First-principles data

According to GGA-PBEsol, Mn on the Ti site (Mn_Ti) (16-fold site) in eta-Ti₄Ni₂O (sublattice concentration 1/16) has a density of electronic states g(E) within roughly 0.4 eV on either side of the Fermi level of 1.044 states/eV per atom, a degree of spin polarisation around E_F of -5.86 %, a total magnetic moment per cell of 1.919 μB and a largest local magnetic moment (spin contribution) of 3.053 μB.
At the r²SCAN+SOC level, W on the Sc site (W_Sc) (site 2 of 3) in Sc₃Se₂ [Pnma] (sublattice concentration 1/24) shows a density of electronic states g(E) within roughly 0.4 eV on either side of the Fermi level of 0.571 states/eV per atom.
At the PET-OMat-S (machine-learned potential) level, Rb₂AgRhCl₆ [Fm3̄m] shows a mean atomic volume of 26.4 A^3/atom.
According to r²SCAN, a neutral Ba vacancy (V_Ba) in BaPtIrGe₂ [I4̄m2] (supercell of 25 atoms) has an avg. 1NN radial relaxation around the defect (+ outward, − inward) of -0.027 Å and a largest atomic shift in the host crystal of 0.149 Å.
At the HSE level, the (101̄0) CmCl₃ surface [P6₃/m] (slab thickness = 6.4 Å) shows a total magnetic moment per atom of 1.75 μB/atom.
According to r²SCAN, the (1 1 0) Li₂MgIn surface [Fm3̄m] (slab thickness = 14.1 Å) has a γ_surf of 0.72 J/m^2.
According to GGA-PBEsol, a neutral Pt vacancy (V_Pt) in RhCo₅Pt₂ [I4/mmm] (supercell of 32 atoms) has a density of electronic states g(E) within roughly 0.4 eV on either side of the Fermi level of 1.267 states/eV per atom, a degree of spin polarisation around E_F of -47.51 %, a total magnetic moment per cell of 40.15 μB and a largest local magnetic moment (spin contribution) of 1.927 μB.
According to r²SCAN, beta-tridymite SiO2 [P63/mmc] has a mean atomic volume of 16.9 A^3/atom. Experimentally, it has a volume of 15.23 Å³/atom (diffraction).
According to MVS, the (100) surface of TaNiSi [Pnma] (6.2 Å film) has a computed energy gap of 0.00 eV.
According to HSE, a neutral Al vacancy (next to 8 Pt) in RuRhPt2Al4 [P4mm] (32-atom cell) has a density of electronic states g(E) within roughly 0.4 eV on either side of the Fermi level of 0.213 states/eV per atom.
At the GGA-PBEsol level, Bi on the Sn site (Bi_Sn) in YRh₃Sn₂ [P6mm] (sublattice concentration 1/12) shows a density of electronic states g(E) within roughly 0.4 eV on either side of the Fermi level of 0.329 states/eV per atom.
At the LDA level, a neutral Hf vacancy in a sheet of HfPtSe2Te2 (36-atom cell, from the pure elements) (remark: doubtful: it includes the strain energy of another functional's geometry) shows an E_form of 5.14 eV.